According to GGA-PBEsol, TiVO4 [Pnc2] (-1.2% biaxial strain in the (100) plane) has an average volume per atom of 9.7 A^3/atom.

At the PBEsol+D3 level, ordered Mg0.5Zn0.5Cl2 [C2/m] (under biaxial strain of -0.8% in the (100) plane) shows an average volume per atom of 20.5 A^3/atom.

At the r²SCAN level, ordered In0.4Ga0.2Al0.4As [R3m] shows an average volume per atom of 25.0 A^3/atom.

According to GGA-PBE, AuGaSe2 [R3m] has an average volume per atom of 26.6 A^3/atom.

At the PET-OMat-S (machine-learned potential) level, Ba3ZrTi2O9 [Cmm2] (at 10 GPa) shows an average volume per atom of 13.1 A^3/atom.

At the PBE+D3(BJ) level, Zn2Cd3Sn3O8 [P4mm] (at a pressure of 4 GPa) shows an average volume per atom of 13.5 A^3/atom.

When unstrained TaN (P-6m2) is measured, the volume is 10.78 Å³/atom (diffraction). According to GGA-PBE, theta-TaN [P-6m2] (-3% biaxial strain in the (0001) plane) has an average volume per atom of 10.3 A^3/atom.

At the GGA-PBE level, Ba2YTaO6 [Fm-3m] shows an average volume per atom of 15.4 A^3/atom.

At the GGA-PBE level, HfSn2GeO8 [P2/m] shows an average volume per atom of 11.9 A^3/atom.

At the PET-MAD-S 1.6 (machine-learned potential) level, Ta2W3CN4 [Amm2] (+1% uniaxial strain parallel to [001]) shows an average volume per atom of 10.5 A^3/atom.

Measurements on Pt (Fm-3m) at ambient pressure find a volume of 15.09 Å³/atom (diffraction). According to PET-OMAD-S (machine-learned potential), Pt (at a pressure of 10 GPa) has an average volume per atom of 14.5 A^3/atom.

According to GGA-PBEsol, MgCdZn4O6 [P3m1] has an average volume per atom of 12.5 A^3/atom.

At the MACE-MPA-0 (machine-learned potential) level, V6PtPd [Pm-3] (under biaxial strain of +1.5% in the (001) plane) shows an average volume per atom of 14.1 A^3/atom.

At the SevenNet-l3i5 (machine-learned potential) level, YScAlN3 [P3m1] shows an average volume per atom of 11.6 A^3/atom.

According to PET-MAD-S 1.6+D3(BJ) (machine-learned potential), SnSi2CGe2 [P3m1] (under biaxial strain of -1% in the (0001) plane) has an average volume per atom of 18.9 A^3/atom.

At the TPSS level, RuPt [R-3m] (under biaxial strain of +0.5% in the (0001) plane) shows an average volume per atom of 14.5 A^3/atom.